According to r2SCANh, AgCoSeCl (space group I212121) has a maximum on-site magnetic moment of 2.48 Bohr magnetons, a μ0M of 0.00 T and an E(lowest non-FM order) − E(FM) of -47 meV per magnetic atom. At the DFT (PBE) level, Ge1 La1 Ti1 (space group I4/mmm, #139) shows a density of 6.02 g/cm³, an energy relative to the most stable decomposition products of 37 meV atom⁻¹, a cohesion energy of 5.02 eV atom⁻¹ and a density of states at the Fermi energy of 0.97 per eV per atom. According to DFT (r2SCAN), B2 Mn3 Y1 (space group P6/mmm, #191) has an E(lowest non-FM order) − E(FM) of 44 meV per magnetic atom. According to DFT (r2SCAN), CsLiCdS2 (space group I-4m2) has a magnetic moment of 0.00 μ_B/atom. When O2 Os1 (P42/mnm) is measured, the formation enthalpy is -295.8 kJ/mol (298.15 K, solid-electrolyte emf with DSC heat capacity). According to DFT (r2SCAN), O2 Os1 (space group P21/c, #14) has an E_f of -1.03 eV atom⁻¹. Experimentally, MnFe2O4 (spinel, Fd-3m) has a saturation moment per atom of 0.714 μB (0 K). At the DFT (r2SCAN) level, MnFe2O4 (space group Cm) shows a magnetic moment of 0.58 μ_B/atom. At the DFT (r2SCAN) level, Fe2 P2 Sc1 (space group I4/mmm, #139) shows an incompressibility of 192 GPa. According to DFT (r2SCAN), Ce1 Co2 Si2 (space group I4/mmm, #139) has a density of 6.84 g/cm³, an energy relative to the most stable decomposition products of -75 meV atom⁻¹, a cohesion energy of 5.25 eV atom⁻¹ and a density of states at the Fermi energy of 0.86 per eV per atom. According to DFT (r2SCAN), Fe1 Se1 Te1 (space group Pmn21, #31) has a density of 7.72 g/cm³, an energy relative to the most stable decomposition products of 116 meV atom⁻¹ and a cohesion energy of 3.31 eV atom⁻¹. According to DFT (PBE), Hg1 K4 P2 (space group R-3m, #166) has a magnetic moment of 0.00 μ_B/atom. According to DFT (PBE), Np1 Rh1 Sn1 (space group P-62m, #189) has a maximum on-site magnetic moment of 3.47 Bohr magnetons, a μ0M of 0.00 T, an absolute value of the spin polarization at EF of 0.0 % and an E(lowest non-FM order) − E(FM) of -10 meV per magnetic atom. At the r2SCAN+U+rVV10 level, Cl3 Cr1 Na1 (space group I4/mcm, #140) shows a mean atomic volume of 26.7 Å3/atom.